| Formula | Space group | Case | Method | Remark | Result | lab value |
|---|---|---|---|---|---|---|
| LuRu2Si2 | I4/mmm | In substituting for Si, 1 in 10 | PET-OMat-S (machine-learned potential) | - | substitutional energy 2.75 eV | - |
| Sb3GaSe3STe2 | - | two-dimensional structure | HSE06 | - | calculated band gap 0.70 eV | - |
| SrZn2N2 | P-3m1 | (11-20) surface, 7.1 Å film | HSE06@PBE | - | calculated E_g^dir 1.399 eV | bulk SrZn2N2 (P-3m1): band gap 1.6 eV (powder) |
| Ga4As3P | P-43m | - | GW (G0W0 from PBE) | - | calculated band gap 1.22 eV | Ga4As3P (alloy, F-43m): band gap 1.72 eV (film, photoluminescence) |
| Ca4Bi2O | I4/mmm | (100) surface, 9.4 Å film | r²SCAN | - | surface formation energy 0.89 J m-2 | - |
| Li3YBi2 | P-3m1 | (10-10) surface plane, 4.0-Å-thick slab | PBE | doubtful | density of states within about 0.2 eV of the Fermi energy 0.370 states/eV per atom | - |
| InGa4P3As2 | Cm | (010) surface, 5.9 Å film | PBEsol | - | surface formation energy 0.78 J m-2 | - |
| Cu | Fm-3m | - | PBEsol | - | density of states within about 0.4 eV of the Fermi energy 0.326 states/eV per atom; free-carrier plasma energy averaged over all directions 9.106 eV; orientation-averaged ρλ product 6.540 10⁻¹⁶ Ω m² | plasma energy 9 eV (approximate, Drude plasma energy) |
| InAlSb2 | P3m1 | (11-20) surface plane, 6.7-Å-thick slab | SCAN | - | calculated band gap 0.65 eV | - |
| rock-salt HfN | Fm-3m | (001) surface, 4.5 Å film | PBEsol | - | density of states within about 0.2 eV of the Fermi energy 0.476 states/eV per atom | - |
| InGa4As5 | I-4 | (100) surface plane, 13.7-Å-thick slab | HSE06 | - | electron affinity (EA) 4.01 eV | - |
| Mg3ZnO4 | R-3m | - | HSE06 | - | calculated E_g^dir 5.178 eV | - |
| Al3Sn | I4/mmm | neutral Al vacancy (site 1 of 2), 32-atom cell | r²SCAN | - | average outward movement of the atoms coordinating the defect site -0.044 Å; maximum change in position of a host atom 0.334 Å | - |
| Al7GaP4As4 | Pmm2 | neutral P vacancy (next to 3 Al and 1 Ga), 32-atom cell | PBEsol | doubtful | cell spin magnetic moment 0.334 μ_B; max. atomic spin moment m_s 0.041 μ_B | - |
| L12 Pd3Fe | - | (111) surface plane, 4.4-Å-thick slab | PBEsol | - | electron work function 5.19 eV | - |
| TiMo3N2 | Imm2 | (100) surface plane, 8.5-Å-thick slab | PBE | - | average nearest-neighbour interatomic distance 2.060 Å; film thickness measured between the outermost atomic centers 6.724 Å; shortest interatomic distance 2.008 Å | - |